Mg4PbSiO8 (space group F-43m), +3% (111) biaxial strain, out-of-plane dimension fixed by HSE06@PBE → calculated lowest direct bandgap 2.995 eV
CaSnO2, two-dimensional structure by HSE06@PBE → calculated lowest direct bandgap 2.744 eV
GeSc2SeTe3 (space group Imm2) by PBE → calculated lowest direct bandgap 0.279 eV
MgTe (space group P6_3/mmc), under 6 GPa pressure by GW (G0W0 from PBE) → calculated lowest direct bandgap 1.698 eV [experimental value: MgTe (F-43m) at ambient pressure: band gap 3.6 eV]
Pb3SrNb2O9 (space group P-3m1), on the lattice of Ba3SrNb2O9 by PBEsol → calculated lowest direct bandgap 2.430 eV
CuAu-ordered AlInAs2 (space group P-4m2), +2.4% biaxial strain in the (001) plane, other dimensions held by PBEsol → calculated lowest direct bandgap 0.381 eV
ordered TlCl0.5I0.5 (space group Amm2), -2.4% (001) biaxial strain, out-of-plane dimension fixed by HSE06@PBE → calculated lowest direct bandgap 2.207 eV
Ge2SiN4 (space group Pm), sheared by +2.4% between the [001] and [010] axes by HSE06@PBE → calculated lowest direct bandgap 4.388 eV
zinc blende AgCl, uniaxial strain ε = +1% along [110] by WC → calculated lowest direct bandgap 1.153 eV [experimental value: unstrained AgCl (Fm-3m): smallest direct gap 5.15 eV (single crystal, direct transition at zone centre)]
ordered Mg0.25Zn0.75O (space group P3m1) by PBEsol0 → calculated lowest direct bandgap 3.539 eV [experimental value: Mg0.25Zn0.75O (alloy, wurtzite, P63mc): band gap 3.8 eV (film, 300 K, optical absorption)]
zinc blende MgO by HSE06@PBE → calculated lowest direct bandgap 5.259 eV [experimental value: MgO (magnesia, Fm-3m): band gap 7.8 eV]
K2Ag2SeTe (space group P4mm) by HSE06 → calculated lowest direct bandgap 1.253 eV